Simulation summary

According to evGW0 from r2SCAN, β-ZnP2 (space group P21/c) has a least direct gap by evGW0 of 1.66 eV. When it is measured, the band gap is 1.6 eV (a direct gap, at an unstated temperature, from exciton absorption spectra).

At the r2SCAN level, the (111) cubic KPt2 surface (space group No. 227) shows a work function of 2.52 eV.

At the r2SCAN level, Ag2SiTe2Se (space group Cmc21) shows a calculated band gap of 0.63 eV.

At the DD-RSH-CAM with spin-orbit coupling level, ZnCN2 (space group I-42d) shows a calculated band gap of 6.29 eV. When it is measured, the band gap is 4.32 eV (indirect gap).

According to r2SCAN, the (101) surface of MoSi2-type Hf2Cu (space group I4/mmm) has a surface energy of 2.22 J/m².

At the r2SCAN level, the (001) surface of MgGeO3 (space group Pbca) shows a surface energy of 1.10 J/m².

According to r2SCAN, Zn3Ga2O6 (space group R3m) has a density of 5.90 g/cm³, an energy above competing phases of 73 meV/atom and a cohesive energy of 4.27 eV/atom.

At the r2SCAN+rVV10 level, LuBiTe3 (space group R3m) shows a bulk modulus of 31 GPa.

At the r2SCAN level, La8RhIr4 (space group R-3m) shows a formation energy of -0.70 eV per atom.

According to r2SCAN+DMFT at 600 K with a fixed double counting, paramagnetic, with an assumed rate for phonons, cubic MnPtSb (space group No. 216) has a paramagnet's resistivity at 600 K by DMFT of 170 μΩ cm and a paramagnet's Seebeck coefficient at 600 K by DMFT of 14 μV/K.

According to PBEsol, triclinic CuV2O6 (space group No. 2) has a bulk modulus of 41 GPa.

According to r2SCAN, GdFeO3-type BiMnO3 has a volume of 11.9 Å³ per atom.

At the r2SCAN+D4 level, trigonal Bi2SbTe3 (space group No. 164) shows a magnetic moment of 0.00 μB per atom.

At the r2SCAN+rVV10 level, tetragonal Ga4SnSb2Se (space group No. 82) shows a density of 5.43 g/cm³, an energy above competing phases of 58 meV/atom and a cohesive energy of 3.20 eV/atom.

At the r2SCAN+U level, monoclinic Ba2CaRhV2F14 (space group No. 15) (remark: without scattering by spins) shows a lattice thermal conductivity along a at 300 K by the Boltzmann equation in r2SCAN+U of 1.15 W/(m K), a lattice thermal conductivity along b at 300 K by the Boltzmann equation in r2SCAN+U of 1.38 W/(m K), a lattice thermal conductivity along c at 300 K by the Boltzmann equation in r2SCAN+U of 1.26 W/(m K), a lattice thermal conductivity in its best direction at 300 K by the Boltzmann equation in r2SCAN+U of 1.38 W/(m K) and a mean lattice thermal conductivity with one isotope of each element at 300 K by the Boltzmann equation in r2SCAN+U of 1.26 W/(m K).

According to a learned potential, in random cells that it relaxed and DFT didn't, trigonal Mg2ZnAs2 (space group No. 156) (pair: Mg Zn) has an ordering energy by a learned potential, in cells that it relaxed and DFT didn't of 56 meV per atom.